| Formula | Symmetry | Case | Theory | Result | expt. |
|---|---|---|---|---|---|
| At2Br | C2 | - | HSE06+D3(BJ) | calculated direct band gap 1.661 eV | - |
| LaBrI2 | P21/m, #11 | - | HSE06 | calculated direct band gap 3.456 eV | - |
| RbICl | P-1, #2 | - | HSE06 | calculated direct band gap 3.070 eV | - |
| KRhTe2 | R3m, #160 | - | PBEsol | calculated direct band gap 0.697 eV | - |
| CsBeF3 | P212121, #19 | - | HSE06 | calculated direct band gap 9.004 eV | - |
| Ba2AuSb | - | (110) film, about 12 Å thick (on the ordered crystal's own axes), with P for the outermost Sb | HSE06 | calculated direct band gap 1.069 eV | - |
| Ga3B2NP4 | R3m | (11-20) surface, 6.9 Å film | HSE06 | calculated direct band gap 1.823 eV | - |
| LiAuH2(11-20) surface | R-3m, #166 | film thickness 14.1 Å | mTASK | calculated direct band gap 2.096 eV | - |
| InGaP2 | R-3m, #166 | - | HSE06 | calculated direct band gap 0.618 eV | InGaP2 (alloy, F-43m): band gap 1.9 eV (295 K) |
| KAuCl2 | C2/m, #12 | - | HSE06 | calculated direct band gap 5.420 eV | - |
| LaInOSe2(1 1 0) surface | Aem2, #39 | film thickness 5.3 Å | HISS | calculated direct band gap 3.261 eV | - |
| Pb2SnSeTe2(11-20) surface | P3m1, #156 | film thickness 11.1 Å | MS0 | calculated direct band gap 0.859 eV | - |
| LiRhSe2 | P-3m1, #164 | - | HSE06 | calculated direct band gap 1.574 eV | - |
| SrAsH(1 1 0) surface | P21/m, #11 | film thickness 12.6 Å | HSE06 | calculated direct band gap 1.498 eV | - |
| Ba2CdZnO2S2(11-20) surface | P3m1, #156 | film thickness 8.2 Å | r2SCAN+rVV10 | calculated direct band gap 2.692 eV | - |
| K3In2Br5(1 1 0) surface | I4/mmm, #139 | film thickness 6.5 Å | HSEsol | calculated direct band gap 3.568 eV | - |
| CsCu2Cl2I(1 0 0) surface | P21/m, #11 | film thickness 21.2 Å | PBEsol | calculated direct band gap 2.099 eV | - |
| SrZnAsF(1 0 0) surface | P4/nmm, #129 | film thickness 8.1 Å | TASK | calculated direct band gap 2.144 eV | - |
| Cd3Zn2S5(1 0 0) surface | Imm2, #44 | film thickness 5.9 Å | HSE06 | calculated direct band gap 2.945 eV | - |
| Pt2S3Se | P21/m, #11 | ultrathin sheet, 1 monolayer | HSE06+D3 | calculated direct band gap 2.457 eV | - |
| HgSe | Pnma | - | HSE06+D3 | calculated direct band gap 0.871 eV; reciprocal of the direction-averaged inverse hole effective mass 0.243 m₀ | HgSe (F-43m): band gap 0.0 eV (zero-gap material); HgSe (zinc blende, F-43m): hole mass 0.78 m_e (single value) |
| Pb6Se5Te | C2/m | (010) surface, 19.6 Å film | LDA | calculated direct band gap 0.270 eV | - |
| HgZn4S2Te3 | R3m | (11-20) surface, 4.1 Å film | r2SCAN+rVV10 | calculated direct band gap 2.596 eV | - |
| InGaB2As4 | P1 | (010) surface, 9.2 Å film | LDA | calculated direct band gap 0.635 eV | - |
| YGaI4 | C2/m, #12 | - | HSE06 | calculated direct band gap 1.864 eV; reciprocal of the direction-averaged inverse hole effective mass 0.503 m₀ | - |
| tetragonal double perovskite Sr2ZnWO6(1 0 0) surface | - | film thickness 5.5 Å | HSE06 | calculated direct band gap 4.639 eV | - |
| In5As4Sb | Imm2 | (100) surface, 4.4 Å film | HISS+SOC | calculated direct band gap 2.208 eV | - |
| In2Ga3AsSb4(11-20) surface | R3m, #160 | film thickness 4.4 Å | HSEsol | calculated direct band gap 1.920 eV | - |
| Ba2HfO4 | I4/mmm, #139 | - | PBE0@PBE | calculated direct band gap 5.947 eV | - |
| Cd4SnS4Se(11-20) surface | R3m, #160 | film thickness 3.9 Å | HSE06 | calculated direct band gap 2.988 eV | - |
| MgC2 | P42/mnm | - | HISS | calculated direct band gap 4.455 eV | - |
| Mg3BN3(1 1 0) surface | P4/mmm, #123 | film thickness 6.5 Å | HISS | calculated direct band gap 2.635 eV | - |